First-principles data

Task: estimate the PET-OMAD-S (machine-learned potential) result for Nb4W5 (space group No. 139) (+3.6% [110] uniaxial strain).
Answer: elastic strain energy 12.71 meV atom⁻¹ and uniaxial stress σ (positive in tension) 6.965 GPa

Q: What does MS0 give for Hf6AlGaP (space group No. 174)?
A: The calculated band gap is 0.00 eV.

Task: estimate the MACE-MPA-0 (machine-learned potential) result for lanthanum chromate(V) (LaCrO4) (space group No. 15) (remark: without LO-TO splitting).
Answer: maximum zone-center phonon frequency (no LO-TO splitting) 736 cm^-1

Task: estimate the PBEsol+SOC result for iron(II) oxide (FeO) (space group No. 194) (parallel spin alignment).
Answer: calculated band gap 0.00 eV

Q: What does SevenNet-0 (machine-learned potential) give for LuNiGa5 (space group No. 123) (remark: without LO-TO splitting)?
A: The maximum zone-center phonon frequency (no LO-TO splitting) is 230 cm^-1.

Task: estimate the rev-vdW-DF2 result for MoTlOCl4 (space group No. 5) (+3% axial strain along [001] at fixed cross-section).
Answer: total magnetic moment per atom 0.14 μ_B/atom

Q: What does PBEsol give for Tl2SnH5F (space group No. 107)?
A: The heat of formation is -0.09 eV/atom.

Measurements on unstrained Ag6GeSO8 (I41/amd) find a volume of 14.42 Å³/atom (diffraction).
Task: estimate the MS-PBEl result for Ag6GeSO8 (space group No. 141) (under biaxial strain of +1% in the (001) plane).
Answer: average volume per atom 14.4 Å3/atom

Task: estimate the r2SCAN+D3(BJ) result for Bi3S3Se2 (space group I4/mmm) (remark: doubtful: this method may have relaxed the cell to another structure than the given one).
Answer: density of states within about 0.4 eV of the Fermi energy 0.279 states/eV per atom

Q: What does MACE-MPA-0 (machine-learned potential) give for InAlS3 (space group No. 161)?
A: The bulk modulus B is 81 GPa.

Task: estimate the PBEsol result for Ir4Rh4Zn4Al3In (space group No. 111).
Answer: average volume per atom 13.6 Å3/atom

Task: estimate the vdW-DF-cx result for VSn2 (space group No. 181).
Answer: total magnetic moment per atom 0.15 μ_B/atom

Task: estimate the TPSS result for platinum monogermanide (PtGe) (space group No. 194) (in the ZrGe lattice).
Answer: density of states within about 0.2 eV of the Fermi energy 0.501 states/eV per atom

Task: estimate the r²SCAN result for Ba3SrNb2O9 (space group No. 164) (applied [0001]–[11-20] shear of +4.5%) (remark: doubtful).
Answer: electron effective mass m* 0.86 m₀

Q: What does rVV10 give for C2H4O2SSe (space group Pc) (at 1.5 GPa)?
A: The calculated band gap is 2.65 eV.

Task: estimate the EAM (force field) result for Pd7Ag (space group Fm-3m).
Answer: shear modulus (VRH average) 45.75 GPa, Hill-averaged Young's modulus 126.7 GPa, second-order elastic constant C11 218.7 GPa, second-order elastic constant C12 166.3 GPa, second-order elastic constant C44 66.43 GPa and Poisson's ratio from the Hill-averaged bulk and shear moduli 0.385

As measured, Zr3GeO8 (I-42m) at ambient pressure has a volume of 10.91 Å³/atom (diffraction).
Task: estimate the HSE06 result for Zr3GeO8 (space group No. 121) (pressurized to 1.5 GPa).
Answer: average volume per atom 10.8 Å3/atom

Q: What does rev-vdW-DF2 give for demicheleite-(Br) (bismuth sulfobromide) (remark: doubtful)?
A: The hole eff. mass (directional harmonic avg.) is 0.940 m₀.

Q: What does r²SCAN give for ordered Mg0.75Zn0.25O (space group No. 166)?
A: The heat of formation is -2.67 eV/atom.

Q: What does r2SCAN50 give for Cu2CdSiSe2Te2 (space group No. 42)?
A: The calculated band gap is 3.54 eV.

Task: estimate the LDA result for tungsten hexachloride (WCl6) (space group No. 148) (pressurized to 3 GPa).
Answer: calculated Eg (direct) 1.439 eV

Q: What does r2SCAN+D3(BJ) give for C4H9NO4S (space group No. 7)?
A: The electron effective mass m* is 2.45 m₀.

Task: estimate the r²SCAN result for VPt4Ni3Si4 (space group No. 6).
Answer: average volume per atom 13.0 Å3/atom

Q: What does r²SCAN give for Rb2PdF3Cl (space group No. 38)?
A: The calculated band gap is 1.88 eV.